Calculated properties

revPBE run on W2CSi (R-3m) finished: volume per atom = 13 A^3/atom
PBEsol run on LuBiAl2O6 (P4/mmm) finished: volume per atom = 10 A^3/atom
PBEsol run on Ge2STe (Cm), -1.5% uniaxial strain along [010] finished: volume per atom = 23 A^3/atom
SCAN run on In3P2As (P3m1), -0.75% biaxial strain in the (0001) plane finished: volume per atom = 26 A^3/atom
LDA run on wurtzite BN finished: volume per atom = 6 A^3/atom; vs lab value: BN (F-43m): volume 5.91 Å³/atom (diffraction)
PBEsol run on Ge2SeTe (Cm) finished: volume per atom = 24 A^3/atom
PBE run on Hf3ZrN4 (Imm2), -1% uniaxial deformation along [010] finished: volume per atom = 12 A^3/atom
PW91 run on t-HfO2 finished: volume per atom = 11 A^3/atom; vs lab value: HfO2 (P21/c): volume 11.53 Å³/atom (diffraction)
SevenNet-0 (machine-learned potential) run on MnGa4 (Im-3m) finished: volume per atom = 18 A^3/atom
r²SCAN run on rocksalt MgO (remark: doubtful) finished: volume per atom = 9 A^3/atom; vs lab value: volume 9.34 Å³/atom (diffraction)
LDA run on TaTi3C4 (P-43m) finished: volume per atom = 13 A^3/atom
LDA run on B2 LaZn, -3% isotropic strain within the (111) plane finished: volume per atom = 24 A^3/atom; vs lab value: unstrained LaZn (Pm-3m): volume 26.37 Å³/atom (diffraction)